Calculated properties

Task: estimate the DFT-r2SCAN result for Zr2RhAu [P4/mmm].
Answer: colour CIELAB (L*) 77, colour CIELAB (a*) 5, colour CIELAB (b*) 19 and colour CIELAB (C*) 19

Task: estimate the DFT-r2SCAN result for ScHf3 [Imm2].
Answer: colour CIELAB (L*) 79, colour CIELAB (a*) -7, colour CIELAB (b*) 2 and colour CIELAB (C*) 7

Task: estimate the DFT-r2SCAN result for Y2Cu3Ga2 [C2/m].
Answer: shear modulus 42.2 GPa, Young's modulus 110 GPa, Poisson ratio 0.30, density 6.76 g/cm³, hydrostatic bulk modulus 90.0 GPa and universal anisotropy index 0.74

Task: estimate the DFT-r2SCAN result for Pd2Cu2Au5 [P-1] (remark: metallic, and in good metals electrons carry most of the heat).
Answer: bulk over shear modulus 4.46, longitudinal sound speed 3.67 km/s, transverse sound speed 1.52 km/s, mean sound speed 1.72 km/s, Debye temperature 205 K and minimum lattice thermal conductivity 0.60 W/(m K)

Task: estimate the DFT-r2SCAN result for BaPb2IF5 [P4/nmm].
Answer: electrons per atom (filled shells, I 5p) 5.4, band centre from the valence band top (filled shells, I 5p) -0.78 eV, electrons per atom (filled shells, F 2p) 5.7 and band centre from the valence band top (filled shells, F 2p) -3.56 eV

Task: estimate the DFT-r2SCAN result for NaAgCO3 [C2/c].
Answer: field gradient Vzz (Na) 1.18 ×10²¹ V/m², field gradient's asymmetry (Na) 0.77, quadrupole coupling size (Na) 2.98 MHz, highest NQR line (Na) 1.63 MHz, field gradient Vzz (C) 2.81 ×10²¹ V/m² and field gradient's asymmetry (C) 0.28

Q: What does r2SCAN+rVV10 give for K6SBr2Cl2 [C2/m]?
A: The electron mass (at 9° from the normal to the bc plane) is 0.56 m_e and the electron mass (across that direction) is 0.59 m_e.

Task: estimate the DFT-r2SCAN result for TlBi(SO4)2 [R-3].
Answer: formation energy -1.5 eV/atom

Task: estimate the DFT-r2SCAN result for Sc6As2TeSe3 [C2/m].
Answer: volume 21 Å³/atom

Task: estimate the DFT-r2SCAN result for LaPd4B [P6/mmm].
Answer: volume 17 Å³/atom

Q: What does DFT-r2SCAN give for BaSrAu2In2 [P-3m1]?
A: The shear modulus is 12.9 GPa, the Young's modulus is 35.1 GPa, the Poisson ratio is 0.36, the density is 8.04 g/cm³, the hydrostatic bulk modulus is 34.0 GPa and the universal anisotropy index is 1.1.

Task: estimate the DFT-r2SCAN result for SrAl2O4 [C2].
Answer: electrons per atom (filled shells, Al 3p) 0.7, band centre from the valence band top (filled shells, Al 3p) -2.70 eV, electrons per atom (filled shells, O 2p) 5.3 and band centre from the valence band top (filled shells, O 2p) -1.70 eV

Task: estimate the DFT-r2SCAN result for Cu3ZrSe4 [P-43m].
Answer: shear modulus 16.2 GPa, Young's modulus 41.8 GPa, Poisson ratio 0.29, density 5.35 g/cm³, hydrostatic bulk modulus 32.7 GPa and universal anisotropy index 0.74

Task: estimate the DFT-r2SCAN result for Y2Sc2BiP [I4mm].
Answer: mean spins with what they induce (Sc) 0.64 μB

Q: What does r2SCAN+rVV10 give for CsCeSe2 [P6_3/mmc]?
A: The mean Bader basin volume (Cs) is 38.7 Å³, the mean Bader basin volume (Ce) is 21.8 Å³ and the mean Bader basin volume (Se) is 39.4 Å³.

Task: estimate the DFT-HSE06 result for Rb2Na3Br5 [C2/m].
Answer: theoretical band gap 5.2 eV

Q: What does DFT-HSE06 give for CeLuCu2O2S2 [P4mm]?
A: The theoretical least direct gap is 2.33 eV.

Q: What does r2SCAN+rVV10 give for GdCl2 [R3m]?
A: The effective density of valence states at 300 K is 6.3e+18 per cm³.

Q: What does r2SCAN+U give for Co2TeO3 [C2/c]?
A: The volume is 14 Å³/atom.

As measured, CuAl2 (I4/mcm) has a volume of 14.96 Å³/atom (diffraction).
Q: What does DFT-r2SCAN give for fluorite-type CuAl2?
A: The volume is 16 Å³/atom.

Q: What does DFT-r2SCAN give for VZn [Cmme]?
A: The plasma frequency is 4.73 eV, the rms Fermi velocity is 4.87 ×10⁵ m/s, the resistivity times mean free path is 12.0 ×10⁻¹⁶ Ω m², the lowest plasma frequency is 3.64 eV, the highest plasma frequency is 5.56 eV and the resistivity times mean free path along best axis is 8.52 ×10⁻¹⁶ Ω m².

Q: What does DFT-r2SCAN give for Zr8MnGa2 [Immm]?
A: The plasma frequency is 1.96 eV, the rms Fermi velocity is 2.13 ×10⁵ m/s, the resistivity times mean free path is 29.9 ×10⁻¹⁶ Ω m², the lowest plasma frequency is 1.67 eV, the highest plasma frequency is 2.19 eV and the resistivity times mean free path along best axis is 27.0 ×10⁻¹⁶ Ω m².

Q: What does DFT-r2SCAN give for Li2PuN2 [P-3m1]?
A: The absorption of a small sphere in water (400 to 700 nm) is 8.8 μm²/μm³ and the absorption of a small sphere in water (700 to 1350 nm) is 6.2 μm²/μm³.

Q: What does DFT-r2SCAN give for ZrMo [Imma]?
A: The states at the Fermi level is 0.91 per eV per atom.

Task: estimate the r2SCAN+rVV10 result for NaSrBiCl6 [P-31c].
Answer: electron density of states mass 4.1 m_e, effective density of conduction states at 300 K 2.1e+20 per cm³, distance to the next conduction band 0.00 eV, hole mass 16 m_e, hole density of states mass 15 m_e and effective density of valence states at 300 K 1.4e+21 per cm³

Task: estimate the r2SCAN+rVV10 result for TeSe [Cmcm].
Answer: field gradient Vzz (Te) -5.90 ×10²¹ V/m², field gradient's asymmetry (Te) 0.86, field gradient Vzz (Se) 13.9 ×10²¹ V/m² and field gradient's asymmetry (Se) 0.64

Q: What does DFT-r2SCAN give for V2Fe2Au [P4/mbm]?
A: The resistivity times mean free path along worst axis is 21.8 ×10⁻¹⁶ Ω m² and the spin polarisation of current is -25 %.

Task: estimate the DFT-r2SCAN result for Zr6Rh16Si7 [Fm-3m].
Answer: mean Bader charge (Zr) 1.65 e, mean Bader charge (Rh) -0.84 e and mean Bader charge (Si) 0.51 e

Q: What does r2SCAN+rVV10 give for Ba2Sr2Bi2O [I4/mmm]?
A: The gap slope with pressure is -50.6 meV/GPa, the theoretical gap slope with log volume is 2.03 eV, the theoretical least direct gap slope with log volume is 2.03 eV and the hydrostatic bulk modulus is 40.1 GPa.

Task: estimate the DFT-r2SCAN result for YPd12B4 [Im-3].
Answer: electrons per atom (filled shells, Y 4d) 1.9, band centre from the Fermi level (filled shells, Y 4d) -3.19 eV, electrons per atom (filled shells, Pd 4d) 9.2, band centre from the Fermi level (filled shells, Pd 4d) -3.03 eV, electrons per atom (filled shells, B 2p) 2.3 and band centre from the Fermi level (filled shells, B 2p) -4.55 eV

In experiments on Nb5Sb4 (I4/m), the band gap is 0 eV (a metal, no gap).
Task: estimate the DFT-r2SCAN result for Nb5Sb4 [I4/m].
Answer: theoretical band gap 0.0 eV

Task: estimate the DFT-r2SCAN result for Y2Ni2Al [Cmmm].
Answer: reflectance (450 nm) 51 %, reflectance (550 nm) 56 %, reflectance (633 nm) 59 % and reflectance (650 nm) 59 %